Q: What does PBEsol give for D022 VPd3 [I4/mmm] (+2.4% biaxial strain in the (001) plane)?
A: The magnetic moment is 0.10 μ_B/atom.

Q: What does PBE give for orthorhombic Mg3HgO4 [#65] (-0.75% equibiaxial strain in (100)) (remark: doubtful)?
A: The static dielectric constant is 22.8.

Task: estimate the r2SCAN+D3(BJ) result for ilmenite LiNbO3 (-1.2% equibiaxial strain in (0001)).
Answer: energy difference ΔE with respect to the unstrained lattice 3.485 meV per atom and mean biaxial stress (tension positive) -4.243 GPa

Q: What does PBE give for PbZrO2Se [P4/mmm] (at 10 GPa)?
A: The volume per atom is 17.9 Å³/atom.

Q: What does GW (G0W0@PBE) give for Li2SbNbO6 [R-3]?
A: The theoretical minimum direct band gap is 4.931 eV.

Task: estimate the PBEsol result for Hf5CN4 [R-3m] (-2% uniaxial strain along [0001]).
Answer: volume per atom 11.4 Å³/atom

Task: estimate the GFN1-xTB (tight binding) result for In5P4As [R3m] (-1.5% biaxial strain in the (0001) plane).
Answer: energy difference ΔE with respect to the unstrained lattice 4.348 meV per atom and mean biaxial stress (tension positive) -1.737 GPa

Task: estimate the PBE+D3(BJ) result for orthorhombic AuTe2Cl [#63] (-0.5% axial strain in the [100] direction) (remark: doubtful).
Answer: density of states N(E) averaged over approximately EF ± 0.2 eV 0.118 states/eV per atom

Task: estimate the LDA result for FeSbTe4 [P2/m].
Answer: theoretical band gap Eg 0.00 eV

Q: What does PBEsol give for orthorhombic Sn2SbNbO6 [#25]?
A: The volume per atom is 14.9 Å³/atom.

Q: What does PW91 give for orthorhombic MnCoBi [#62]?
A: The magnetic moment is 1.45 μ_B/atom.

Q: What does HSE06@PBE give for orthorhombic Zn3Se2S [#36]?
A: The theoretical minimum direct band gap is 2.672 eV.

Q: What does PBEsol give for ThCr2Si2-type LuIr2Si2?
A: The c-axis resistivity–mean free path product is 11.25 10⁻¹⁶ Ω m².

Task: estimate the HSE06@PBE result for a free-standing 2D crystal of Al2SeS (remark: doubtful).
Answer: E_vac − E_CBM 3.73 eV

Q: What does HSE06@PBE give for monoclinic InAlO3 [#8] (+1.6% equibiaxial strain in (010))?
A: The theoretical band gap Eg is 3.42 eV.

Experiment gives unstrained GaInO3 (P63/mmc) a volume of 11.42 Å³/atom (diffraction).
Q: What does PBEsol give for rhombohedral GaInO3 [#155] (+0.75% axial strain in the [0001] direction)?
A: The volume per atom is 11.3 Å³/atom.